Computed values

Calculations on InAgSc2 [#123] (at 1 GPa) with HSE03 yield a volume of 21.1 Å³ per atom.
Calculations on SnSi3 [#187] with mBEEF yield a volume of 23.3 Å³ per atom.
With DFT-HSE06, we obtain for manganese diantimonide [#140] a volume of 23.0 Å³ per atom.
Calculations on LiSc2BiO6 [R3] with DFT-r2SCAN yield a volume of 12.1 Å³ per atom.
With SevenNet-0 (machine-learned potential), we obtain for Ag2Ta [#63] a volume of 18.0 Å³ per atom.
Calculations on Cu2MgSiSe4 [#31] with r2SCAN+rVV10+SOC yield a volume of 21.7 Å³ per atom. Experiment gives it a volume of 21.98 Å³/atom (293 K, diffraction).
Calculations on GePb2C2Sn [#119] with DFT (LDA) yield a volume of 21.6 Å³ per atom.
Calculations on Ga2In3AsSb4 [#160] with r2SCAN+SOC yield a volume of 31.3 Å³ per atom.
Calculations on hafnium triselenide [#11] (-1% (001) biaxial strain) with HSE06+D3(BJ) yield a volume of 21.7 Å³ per atom.
Calculations on GaAl2Sb3 [C222] with vdW-DF3-opt2 yield a volume of 29.4 Å³ per atom.
Calculations on ScAu5 [P-62m] with PET-OMat-S (machine-learned potential) yield a volume of 18.3 Å³ per atom.
Calculations on Cu3CrSe4 [#215] with DFT-PBEsol yield a volume of 21.0 Å³ per atom.
With HISS, we obtain for PZT 50/50 [#8] a volume of 13.6 Å³ per atom.
With BEEF-vdW, we obtain for In2GeO [R-3m] a volume of 21.0 Å³ per atom.
With DFT-PBEsol, we obtain for HgCd4SeTe4 [R3m] (-0.75% biaxial strain in the (0001) plane) a volume of 32.7 Å³ per atom.
With PBEsol+D3(BJ), we obtain for Al2GaP2As [#156] (ε_[11-20] = +1%, uniaxial) a volume of 20.9 Å³ per atom.